{"compound": "orthorhombic RuLu₂P", "space_group": "Amm2", "method": "PET-OMAD-S (machine-learned potential)", "remark": "doubtful: it relaxed to a cell whose proportions differ from the given one's by over 8%", "cell volume per atom [Å3/atom]": 18.9}
{"compound": "rhombohedral Zr₂CO", "space_group": "R-3m", "system": "uniaxially strained by +1% along [0001]", "method": "hybrid DFT (HSE06)", "cell volume per atom [Å3/atom]": 12.6}
{"compound": "cubic GaPdLaCa", "space_group": "F-43m", "method": "DFT (LDA)", "cell volume per atom [Å3/atom]": 22.7}
{"compound": "tetragonal AgSrBa₂", "space_group": "P4mm", "method": "HSEsol+SOC", "theoretical energy band gap [eV]": 0.00}
{"compound": "monoclinic Mg₃Te₂S", "space_group": "Cc", "method": "DFT (r2SCAN)", "remark": "doubtful", "hole effective mass m_h* harmonically averaged over directions [m₀]": 0.742}
{"compound": "tetragonal CuLi₂RbS₂", "space_group": "I4/mmm", "method": "mBJ", "electron band mass [m₀]": 0.71}
{"compound": "tetragonal ZnMgGeS₄", "space_group": "I-4", "method": "DFT (r2SCAN)", "cell volume per atom [Å3/atom]": 21.8}
{"compound": "Fr2NaInF6", "space_group": "Fm-3m", "method": "DFT (r2SCAN)", "cell volume per atom [Å3/atom]": 18.3}
{"compound": "rhombohedral sodium trichlorostannate (NaSnCl₃)", "space_group": "R3c", "method": "DFT (PBEsol)", "total (electronic + ionic) dielectric constant": 16.3}
{"compound": "rhombohedral InGeTe₂", "space_group": "R-3m", "system": "uniaxially strained by +1% along [1-100]", "method": "DFT (r2SCAN)", "remark": "without LO-TO splitting", "maximum zone-center phonon frequency (no LO-TO splitting) [1/cm]": 144}
{"compound": "trigonal CdMg₃O₄", "space_group": "P3m1", "method": "hybrid DFT (HSE06)", "theoretical energy band gap [eV]": 2.61}
{"compound": "rhombohedral AuKCsCl", "space_group": "R3m", "method": "DFT (PBEsol)", "frequency of the highest optical mode at Γ in the computed cell [1/cm]": 125.7}
{"compound": "tetragonal Al₄RhSrSi₂", "space_group": "P4/mmm", "method": "HSE12s", "cell volume per atom [Å3/atom]": 18.2}
{"compound": "CaCu4In", "space_group": "F-43m", "method": "DFT (PBEsol)", "electron-phonon mass enhancement parameter λ": 0.313, "mean free path of electrons at 300 K [nm]": 9.518}
{"compound": "tetragonal SnCdZnMgSe₄", "space_group": "I-4", "method": "DFT (PBEsol)", "electron band mass [m₀]": 0.51}
{"compound": "WSn3S5Se3", "space_group": "Pm", "method": "BEEF-vdW", "remark": "doubtful: it relaxed to a cell whose proportions differ from the given one's by over 8%", "ΔE_f [eV atom⁻¹]": -0.37}
{"compound": "orthorhombic Co₂ZnMg₂O₅", "space_group": "Imm2", "method": "DFT (PBEsol)", "electronic DOS in a window of about ±0.2 eV centered on the Fermi energy [states/eV per atom]": 0.449, "electron spin polarization in an energy window around E_F [%]": -98.11, "maximum atom-resolved spin moment [μB]": 2.315}
{"compound": "Ti2Pt2GeSi", "space_group": "R3m", "method": "B3LYP", "theoretical lowest direct bandgap [eV]": 2.358}
{"compound": "orthorhombic Si₃Ge₅", "space_group": "Pmm2", "method": "GFN1-xTB (tight binding)", "remark": "without LO-TO splitting", "maximum zone-center phonon frequency (no LO-TO splitting) [1/cm]": 426}
{"compound": "YVO4", "space_group": "I41/amd", "system": "+1.5% shear strain between [001] and [100]", "method": "r²SCAN+D3(BJ)", "theoretical energy band gap [eV]": 3.35, "lab value": "unstrained YVO4 (I41/amd): optical gap 4.0 eV (absorption edge, approximate)"}
{"compound": "orthorhombic TaZrSi", "space_group": "Fmmm", "method": "hybrid DFT (HSE06)", "remark": "doubtful: it includes the strain energy of another functional's geometry", "energy difference ΔE with respect to the P4/nmm phase [meV atom⁻¹]": 49.89}
{"compound": "Si3GeS6Se2", "space_group": "P1", "method": "DFT (r2SCAN)", "remark": "doubtful: it includes the strain energy of another functional's geometry", "ΔE_f [eV atom⁻¹]": -0.61}
{"compound": "orthorhombic lanthanum orthotantalate (LaTaO₄)", "space_group": "Cmc2₁", "method": "r²SCAN+SOC", "theoretical energy band gap [eV]": 3.82}
{"compound": "Mg2CdZnSe4", "space_group": "Pmm2", "method": "PBEsol+U", "cell volume per atom [Å3/atom]": 25.4}
{"compound": "rhombohedral AlInN₂", "space_group": "R3m", "method": "evGW0@r²SCAN", "theoretical lowest direct bandgap [eV]": 1.933, "lab value": "Al0.5In0.5N (alloy, wurtzite, P63mc): optical gap 2.56 eV (film, sputtered on sapphire, degenerate n-type 10^20-10^21 cm-3, Burstein-Moss shifted)"}
{"compound": "rhombohedral ZnHgS₂", "space_group": "R3m", "method": "r²SCAN0", "theoretical energy band gap [eV]": 2.10}
{"compound": "tetragonal CuGeAs₂", "space_group": "I-42d", "method": "hybrid DFT (HSE06)", "cell volume per atom [Å3/atom]": 21.5}
{"compound": "monoclinic CdBe₃Se₂Te₂", "space_group": "C2", "method": "DFT (r2SCAN)", "hole effective mass m_h* harmonically averaged over directions [m₀]": 0.359, "Hill-averaged shear modulus G_H [GPa]": 34.55, "E_Hill [GPa]": 87.24, "frequency of the highest optical mode at Γ in the computed cell [1/cm]": 506.9, "ΔE_mix vs. I-42d Be₂SeTe and I-42d Cd₂SeTe [meV atom⁻¹]": 44.93, "ν (Hill average)": 0.263}
{"compound": "chalcopyrite MgSiP2", "space_group": "I-42d", "system": "+1% uniaxial strain along [100]", "method": "DFT (PBEsol)", "theoretical lowest direct bandgap [eV]": 1.100, "lab value": "unstrained MgSiP2 (chalcopyrite, I-42d): band gap 2.34 eV (UV-vis-NIR transmittance)"}
{"compound": "rhombohedral MgK₂C₂O₆", "space_group": "R-3m", "method": "TPSS", "ΔE_f [eV atom⁻¹]": -1.91}
{"compound": "NiAu2In4", "space_group": "R-3m", "method": "PET-OMat-S (machine-learned potential)", "c44 [GPa]": 26.20, "ν (Hill average)": 0.392, "speed of sound (longitudinal, polycrystalline) [km/s]": 2.924, "transverse elastic wave velocity in the polycrystal [km/s]": 1.231, "Debye temperature Θ_D from the average sound velocity [K]": 147.2}
{"compound": "monoclinic Hg₄STe₂Se", "space_group": "Cm", "method": "DFT (PBEsol)", "Hill-averaged shear modulus G_H [GPa]": 13.13, "E_Hill [GPa]": 35.91, "frequency of the highest optical mode at Γ in the computed cell [1/cm]": 221.1, "ΔE_mix vs. Cm Hg₄SSe₃ and Cm Hg₄STe₃ [meV atom⁻¹]": 4.803, "ν (Hill average)": 0.367, "speed of sound (longitudinal, polycrystalline) [km/s]": 2.813}